Computed values

When ordered GaSe0.5S0.5 [P6_3mc, No. 186] (start: r²SCAN) is calculated with G0W0 from r2SCAN, the least direct gap by G0W0 from r2SCAN is 2.59 eV and the excess of the least direct gap over the band gap by G0W0 from r2SCAN is 0.04 eV.
When MgBe2N2 [P-3m1] (start: r²SCAN) is calculated with G0W0 from r2SCAN, the least direct gap by G0W0 from r2SCAN is 7.38 eV and the excess of the least direct gap over the band gap by G0W0 from r2SCAN is 1.16 eV.
When Pb3HfO8 [P2/c, No. 13] (start: r²SCAN) is calculated with G0W0 from r2SCAN, the least direct gap by G0W0 from r2SCAN is 1.88 eV and the excess of the least direct gap over the band gap by G0W0 from r2SCAN is 0.10 eV.
When Cd3ZnP8 [P21] (start: r²SCAN) is calculated with G0W0 from r2SCAN, the least direct gap by G0W0 from r2SCAN is 2.32 eV and the excess of the least direct gap over the band gap by G0W0 from r2SCAN is 0.19 eV.
We ran G0W0 from r2SCAN on 2H-BaNiO3 (start: r²SCAN) and found that its least direct gap by G0W0 from r2SCAN is 2.99 eV and its excess of the least direct gap over the band gap by G0W0 from r2SCAN is 0.08 eV.
We ran G0W0 from r2SCAN on KLa2SbTe2 [P-3m1, No. 164] (start: r²SCAN) and found that its least direct gap by G0W0 from r2SCAN is 1.85 eV and its excess of the least direct gap over the band gap by G0W0 from r2SCAN is 0.71 eV.
We ran G0W0 from r2SCAN on K2MgSe2 [Ibam, No. 72] (start: r²SCAN) and found that its least direct gap by G0W0 from r2SCAN is 4.72 eV and its excess of the least direct gap over the band gap by G0W0 from r2SCAN is 0.25 eV.
When ordered GaTe0.5Se0.5 [P6_3mc, No. 186] (start: r²SCAN) is calculated with G0W0 from r2SCAN, the least direct gap by G0W0 from r2SCAN is 1.53 eV and the excess of the least direct gap over the band gap by G0W0 from r2SCAN is 0.00 eV. In experiments on GaTe0.5Se0.5 (alloy, monoclinic, C2/m), the band gap is 1.8 eV (nanostructure, photoluminescence).
When Rb2BeSiO4 [F-43m, No. 216] is calculated with G0W0 from r2SCAN, the least direct gap by G0W0 from r2SCAN is 7.92 eV and the excess of the least direct gap over the band gap by G0W0 from r2SCAN is 0.01 eV.
When KTaSe2 [P6_3/mmc, No. 194] (start: r²SCAN) is calculated with G0W0 from r2SCAN, the least direct gap by G0W0 from r2SCAN is 1.41 eV and the excess of the least direct gap over the band gap by G0W0 from r2SCAN is 0.36 eV.
We ran G0W0 from r2SCAN on LiCuSc2Se4 [Pm] (start: r²SCAN) and found that its least direct gap by G0W0 from r2SCAN is 2.12 eV and its excess of the least direct gap over the band gap by G0W0 from r2SCAN is 0.26 eV.
When Y6PtCl10 [P-1, No. 2] (start: r²SCAN) is calculated with G0W0 from r2SCAN, the least direct gap by G0W0 from r2SCAN is 1.59 eV and the excess of the least direct gap over the band gap by G0W0 from r2SCAN is 0.14 eV.